How well do first-principles methods describe NdPt2B (P6222)?

Volume. Calculations give 17.16 Å³/atom with r2SCAN and 17.38 Å³/atom with PBE. In the lab it is 16.73 Å³/atom (diffraction).